DFT results

Compound & Symmetry & Functional & Remark & Result & measured \\
\hline
Sr4Te3Se & P2/c, no. 13 & r2SCAN+rVV10 & - & minimum Sr–Se interatomic distance 3.19 Å; minimum Sr–Te interatomic distance 3.26 Å & - \\
C14H18N4O2 & P-1 & r2SCAN+rVV10 & - & formation energy -0.17 eV/atom & - \\
C18H4N2O4 & P21/c, no. 14 & r2SCAN+rVV10 & - & number of electrons in occupied 2p states per N atom 3.5; normalized first moment of the occupied N 2p projected density of states about the VBM -2.99 eV & - \\
GaIn3Zr12 & P4/mmm, no. 123 & DFT (r2SCAN) & - & B0 101 GPa & - \\
LaSb & P4/mmm, no. 123 & r2SCAN+rVV10 & - & average volume per atom 30.0 A^3/atom & LaSb (Fm-3m): volume 33.93 Å³/atom (diffraction) \\
AlIr2La2 & Immm, no. 71 & DFT (r2SCAN) & metallic, and in good metals electrons carry most of the heat & ratio of bulk to shear moduli (K/G) 4.13; longitudinal sound velocity vL 3.67 km s⁻¹; transverse speed of sound 1.57 km s⁻¹; mean sound speed 1.77 km s⁻¹; Debye temperature TD 187 K; lower limit of lattice thermal conductivity 0.48 W/(m·K) & - \\
ZrCe2Rb3S6 & C2/m, no. 12 & r2SCAN+rVV10 & - & average volume per atom 27.6 A^3/atom & - \\
Bi3Ca4Ba2F2 & I4/mmm, no. 139 & r2SCAN+rVV10 & - & electric field gradient Vzz at Ba 6.46 ×10²¹ V/m²; (Vxx − Vyy)/Vzz at the Ba site 0.00; abs(CQ) for Ba 36.8 MHz; highest zero-field quadrupole resonance frequency of the Ba nuclei 18.4 MHz; electric field gradient Vzz at Ca 1.84 ×10²¹ V/m²; (Vxx − Vyy)/Vzz at the Ca site 0.18 & - \\
GaRhNi2 & I-4m2, no. 119 & DFT (r2SCAN) & - & number of electrons in occupied 4p states per Ga atom 2.4; gallium 4p band centre (filled states only, Fermi level at zero) -4.18 eV & - \\
PtSe2Br2 & C2/m, no. 12 & r2SCAN+rVV10 shifted to the HSE06 gap & - & RI at 589 nm (vibration direction 21° from a) 3.47; refractive index n along [010] at λ = 589 nm 4.77; refractive index at 13° from [001] at a wavelength of 589 nm 5.31 & - \\
ZnSe2O5 & C2/c, no. 15 & DFT (r2SCAN) & - & ratio of bulk to shear moduli (K/G) 1.98; longitudinal sound velocity vL 4.29 km s⁻¹; transverse speed of sound 2.36 km s⁻¹; mean sound speed 2.63 km s⁻¹; Debye temperature TD 330 K; lower limit of lattice thermal conductivity 0.89 W/(m·K) & - \\
Ti5Co4In & P4/mmm & DFT (r2SCAN) & - & volume-specific absorption cross-section σ_abs/V of a small sphere in H₂O (400–700 nm) 9.2 μm²/μm³; volume-specific absorption cross-section σ_abs/V of a small sphere in H₂O (700–1350 nm) 5.7 μm²/μm³ & - \\
K-phase YSiO2N & C2/c & DFT (r2SCAN) & - & elastic stiffness C11 178 GPa; elastic stiffness C12 52.5 GPa; elastic stiffness C13 116 GPa; elastic stiffness C22 186 GPa; elastic stiffness C23 120 GPa; elastic stiffness C33 279 GPa & - \\
Y5Sb4P & I4/mmm & r2SCAN+rVV10 & - & reflectivity at 450 nm 37 %; reflectivity at 550 nm 38 %; reflectivity at 633 nm 38 %; reflectivity at 650 nm 38 % & - \\
MnKRb2O4 & Imm2, no. 44 & r2SCAN+U & - & number of electrons in occupied 4p states per Rb atom 6.0; normalized first moment of the occupied Rb 4p projected density of states about the VBM -10.71 eV; number of electrons in occupied 3p states per K atom 5.9; normalized first moment of the occupied K 3p projected density of states about the VBM -13.66 eV; number of electrons in occupied 3d states per Mn atom 4.8; normalized first moment of the occupied Mn 3d projected density of states about the VBM -4.33 eV & - \\
LaTeF & P-6m2, no. 187 & DFT (r2SCAN) & - & electron band mass 0.34 mₑ & - \\
CuPd3SrB & P6/mmm, no. 191 & DFT (r2SCAN) & - & N_4d(EF) of Sr in states/(eV·Sr atom) 0.19; N_4d(EF) of Pd in states/(eV·Pd atom) 0.13; N_3d(EF) of Cu in states/(eV·Cu atom) 0.076; N_2p(EF) of B in states/(eV·B atom) 0.30 & - \\
Mg23La6Sb & Fm-3m, no. 225 & DFT (r2SCAN) & - & real part of the dielectric constant at a wavelength of 633 nm -13; ε2 at 633 nm 20 & - \\
C18H14F2N2Si & P-1, no. 2 & r2SCAN+rVV10 & - & electric field gradient Vzz at Si -6.21 ×10²¹ V/m²; (Vxx − Vyy)/Vzz at the Si site 0.85 & - \\
SO3 & P21/c & r2SCAN+rVV10 & - & B0 17 GPa & - \\
Na3MgIn3Br8 & R-3m & r2SCAN+rVV10 & - & electron mass m* in the basal (ab) plane 0.66 mₑ; effective electron mass in the c direction 0.54 mₑ & - \\
kalicinite (KHCO3) & - & r2SCAN+rVV10 & - & average volume per atom 12.1 A^3/atom & volume 12.78 Å³/atom (diffraction) \\
Cu4Y2P5 & I4/mmm, no. 139 & DFT (r2SCAN) & - & interband ε2 at 0.5 eV 76; interband ε2 at 0.75 eV 33; interband ε2 at 1 eV 18; interband ε2 at 1.25 eV 14; interband ε2 at 1.5 eV 12; interband ε2 at 2 eV 11 & - \\
C14H12CuN4O4 & P21/c, no. 14 & r2SCAN+rVV10 & - & number of electrons in occupied 2p states per N atom 3.3; normalized first moment of the occupied N 2p projected density of states about the VBM -5.82 eV; number of electrons in occupied 1s states per H atom 0.7; normalized first moment of the occupied H 1s projected density of states about the VBM -7.00 eV & - \\